First-principles data

As measured, Ti (P63/mmc) at ambient pressure has a volume of 17.66 Å³/atom (diffraction). When hcp Ti (at 2 GPa) is calculated with MEAM (force field), the volume is 17.3 Å³ per atom.

When unstrained Re3B (Cmcm) is measured, the volume is 12.21 Å³/atom (diffraction). We ran DFT-PBEsol on Re3B in Cmcm (-0.5% uniaxial strain along [100]) and found that its volume is 12.2 Å³ per atom.

We ran SCAN on ordered Zr0.5Ti0.5N in P4/mmm and found that its density of states within about 0.2 eV of the Fermi level is 0.396 states/eV per atom and its mean Fermi velocity is 7.669 10⁵ m/s.

We ran DFT-PBEsol on Cu3Au-type PdCu3 (+1% biaxial strain in the (111) plane) and found that its density of states within about 0.2 eV of the Fermi level is 0.379 states/eV per atom, its mean Fermi velocity is 6.267 10⁵ m/s, its energy relative to the unstrained cell is 2.410 meV/atom and its mean in-plane stress, positive in tension is 2.955 GPa.

We ran PBE+U on Li2WNi3O8 in P6_3mc and found that its largest spin moment on one atom is 1.510 μB.

We ran AM05 on MgSiN2 in R3m (-3% biaxial strain in the (0001) plane) and found that its mean electron mass is 0.40 electron masses.

When ordered GeS0.2Te0.8 in Cm is calculated with DFT-PBEsol, the volume is 24.7 Å³ per atom.

When Ru2RhCo in Pmm2 (+1% biaxial strain in the (001) plane) is calculated with DFT-PBEsol, the longest distance from Co to its first shell of neighbours is 2.692 Å and the strain normal to the (001) plane is -0.672 %.

We ran DFT-PBEsol on CoPtNi2 in R-3m and found that its energy of formation is 0.03 eV per atom.

In experiments on CuZr2 (I4/mmm), the volume is 19.33 Å³/atom (diffraction). When CuZr2 in I4/mmm is calculated with DFT-PBE, the volume is 19.5 Å³ per atom.

We ran LDA+SOC on ZrTe2 in P-3m1 (+1% biaxial strain in the (0001) plane) and found that its density of states within about 0.2 eV of the Fermi level is 0.344 states/eV per atom and its mean Fermi velocity is 4.910 10⁵ m/s.

As measured, LaFeO3 (orthorhombic perovskite, Pnma) at ambient pressure has a saturation moment per atom of 0.0088 μB (single crystal, in a saturating field, weak ferromagnetic moment of canted antiferromagnet, bulk). When cubic LaFeO3 in Pm-3m (at 2 GPa) is calculated with DFT-HSE06, the net moment is 1.00 μB per atom.